## CoRhReSi in F-43m, with the lattice vectors of MnRhCoSi
r²SCAN results
remark: without LO-TO splitting
highest-frequency Γ mode without LO–TO splitting: 288 cm^-1

## AuLiF4 in I4/mcm
r²SCAN+D3(BJ) results
remark: without LO-TO splitting
highest-frequency Γ mode without LO–TO splitting: 588 cm^-1

## AlB2 in P6/mmm, [0001] axis strained uniaxially by -0.5%
HISS results
remark: without LO-TO splitting
highest-frequency Γ mode without LO–TO splitting: 1042 cm^-1
measured: unstrained AlB2 (hexagonal AlB2-type, P6/mmm): highest zone-centre phonon = 980 cm⁻¹ (Raman scattering)

## Th2P2Se in P-3m1
PBEsol results
remark: without LO-TO splitting
highest-frequency Γ mode without LO–TO splitting: 262 cm^-1

## Mg2CdS2Se in Imm2
r²SCAN results
remark: without LO-TO splitting
highest-frequency Γ mode without LO–TO splitting: 340 cm^-1

## GaAl2P3 in R3
r²SCAN results
remark: without LO-TO splitting
highest-frequency Γ mode without LO–TO splitting: 439 cm^-1

## Al3Fe2Mn in P4/mmm, at a pressure of 12 GPa
HSE06 results
remark: doubtful: the run may have ended in a false, metastable or unconverged electronic or spin state; without LO-TO splitting
highest-frequency Γ mode without LO–TO splitting: 380 cm^-1

## hexagonal LiIO3
PBEsol results
remark: without LO-TO splitting
highest-frequency Γ mode without LO–TO splitting: 777 cm^-1
measured: highest zone-centre phonon = 848 cm⁻¹ (single crystal, E1 polar mode, Raman)

## Au2HgGeTe4 in I-42m
r²SCAN results
remark: without LO-TO splitting
highest-frequency Γ mode without LO–TO splitting: 206 cm^-1

## NaSbSe2 in R-3m, -1.5% biaxial strain parallel to (11-20)
PBEsol results
remark: without LO-TO splitting
highest-frequency Γ mode without LO–TO splitting: 192 cm^-1

## NiV in P4/mmm
HISS results
remark: without LO-TO splitting
highest-frequency Γ mode without LO–TO splitting: 311 cm^-1

## Rb3K3OTe2 in Fmm2
r²SCAN+D3(BJ)-ATM results
remark: without LO-TO splitting
highest-frequency Γ mode without LO–TO splitting: 330 cm^-1

## BiCs2OF5 in I4mm, with the lattice vectors of Cs2SbOF5
PBEsol results
remark: without LO-TO splitting
highest-frequency Γ mode without LO–TO splitting: 671 cm^-1

## Y2FeZnC in P4/mmm, +3.6% uniaxial strain along [110]
PET-OMat-S (machine-learned potential) results
remark: without LO-TO splitting
highest-frequency Γ mode without LO–TO splitting: 726 cm^-1

## Zr2TaRh in P4/mmm
PBEsol results
remark: without LO-TO splitting
highest-frequency Γ mode without LO–TO splitting: 212 cm^-1

## Sn3NbS8 in P-3m1, at a pressure of 0.5 GPa
r²SCAN+D3(BJ) results
remark: without LO-TO splitting
highest-frequency Γ mode without LO–TO splitting: 344 cm^-1